compound	symmetry	case	measured	functional	remark	result
Ag$_2$CO$_3$	P6$_3$/mmc, no. 194	at the lattice parameters of Na$_2$CO$_3$	-	mBJ	-	electron band mass 0.56 m_0
Mg$_3$S$_2$Se	P$\bar{3}$m1, no. 164	-	-	PBE+D3(BJ)	-	formation energy -1.49 eV atom⁻¹
ZrHfBa$_2$O$_6$	P4/mmm, no. 123	-	-	HSE06@PBE	-	calculated bandgap energy 5.17 eV
CrVCl$_6$	-	nanosheet, uniaxial ΔL/L$_0$ = +1% along the in-plane direction orthogonal to a shortest lattice vector	-	PBE	-	ionization potential 5.88 eV
epsilon-Cu3Sn	Pmmn	-3% uniaxial strain along [001], other dimensions held	unstrained Cu3Sn (Cmcm): band gap 0 eV (metallic, no gap)	PBEsol	-	calculated bandgap energy 0.00 eV
Ti$_2$ZrSnO$_8$	Pmm2, no. 25	under 3 GPa	-	PBEsol	-	volume 10.3 Å^3/atom
MoW$_3$S$_6$Te$_2$	Pm, no. 6	+0.75% biaxial strain parallel to (001)	-	PBE0@PBE	-	calculated E$_g$^dir 2.570 eV
FeS	P4/nmm	+0.8% biaxial strain in the (001) plane	unstrained FeS (mackinawite, P4/nmm): a = 3.679 Å, density 4.3 g/cm³ (natural mineral, minor Ni, calculated from X-ray cell)	PBE+D3(BJ)	-	unit-cell edge length a 3.607 angstrom; unit-cell parameter c 4.814 angstrom; mass density 4.660 g cm⁻³; mean nearest-neighbour distance 2.171 angstrom; min. S–1NN distance 2.171 angstrom; distance from sulfur to the furthest atom in its first coordination sphere 2.171 angstrom
Cd2SSe	P3m1	-	-	PBEsol	-	volume 26.5 Å^3/atom
Al$_2$S$_3$	R$\bar{3}$c, no. 167	-1.5% biaxial strain parallel to (0001)	unstrained Al2S3 (γ, R-3c): density 2.36 g/cm³	PBE	-	unit-cell edge length a 5.982 angstrom; unit-cell parameter c 16.60 angstrom; mass density 2.908 g cm⁻³; mean nearest-neighbour distance 2.370 angstrom; min. Al–1NN distance 2.370 angstrom; distance from aluminum to the furthest atom in its first coordination sphere 2.453 angstrom
Mg$_6$N$_2$PSb	P4/mmm, no. 123	[110] axis strained uniaxially by -3.6%	-	HSE06@PBE	-	calculated bandgap energy 1.76 eV
Li2PbPAs	P4mm	-	-	PBEsol	-	N(E) within ~0.2 eV of E$_F$ 0.408 states/eV per atom
CrSe2	-	sheet, +1% uniaxial strain in its plane, at right angles to a shortest lattice vector	-	PBE	-	net magnetization 0.71 μB per atom
TiCoCl6	R3	-	-	optB88-vdW	-	volume 21.4 Å^3/atom
SnAuCuAg	F$\bar{4}$3m, no. 216	-	-	LDA	doubtful: it includes the strain energy of another functional's geometry	formation energy 0.05 eV atom⁻¹
InAuSeTe	P3m1, no. 156	under 2 GPa	-	TPSS	-	volume 30.0 Å^3/atom
RuNi	P4/mmm	-	-	PW91	-	calculated bandgap energy 0.00 eV
Pd$_2$BaPSb	P4mm, no. 99	at the lattice parameters of BaPd$_2$PAs	-	PBEsol	-	N(E) within ~0.2 eV of E$_F$ 0.388 states/eV per atom
BiLiO$_2$	P6$_3$/mmc, no. 194	-	-	r2SCAN	-	reciprocal of the direction-averaged inverse hole effective mass 1.610 m_0
FeScGe	P$\bar{6}$2m, no. 189	ferromagnetic (0001) planes stacked antiferromagnetically	-	PBE	-	net magnetization 0.00 μB per atom
Al$_2$RhRu	Pm, no. 6	-	-	SCAN	doubtful: it includes the strain energy of another functional's geometry	total energy with respect to the P2/m structure -5.55 meV atom⁻¹
SnO	-	nanosheet, +2.4% uniaxial strain along the shortest lattice vector	-	r2SCAN	-	ionization potential 5.66 eV
Al$_2$Sc$_3$BN$_6$	P3m1, no. 156	-	-	AM05	-	electron band mass 0.73 m_0
SiO$_2$	I4/mmm, no. 139	[100] axis strained uniaxially by -3%	unstrained SiO2 (amorphous, fused silica): band gap 8.7 eV	SCAN	-	calculated bandgap energy 6.01 eV
In$_2$Ba$_3$O$_6$	I4/mmm, no. 139	-2.4% biaxial strain parallel to (100)	-	PBE	-	electron band mass 0.32 m_0
Li$_3$As	P6/mmm, no. 191	-	-	LDA	-	reciprocal of the direction-averaged inverse hole effective mass 0.583 m_0
TiSnS2Se2	Pm	-	-	LDA	-	N(E) within ~0.2 eV of E$_F$ 0.244 states/eV per atom
AlGa$_3$InSbAs$_4$	Cm, no. 8	-	-	TPSS	-	calculated E$_g$^dir 0.282 eV
MoSSe	-	nanosheet, biaxially strained in plane by +1%	-	PBE0@PBE	-	calculated E$_g$^dir 2.733 eV
ZrTiN2	P4/mmm	-	-	PW91	-	N(E) within ~0.2 eV of E$_F$ 0.410 states/eV per atom; average v$_F$ 7.394 10⁵ m/s
RhSrBaO$_4$	I4mm, no. 107	-	-	PBE	-	volume 14.9 Å^3/atom
Mg2FeO6	-	sheet	-	PBEsol	doubtful: the run may have ended in a false, metastable or unconverged electronic or spin state	net magnetization 0.28 μB per atom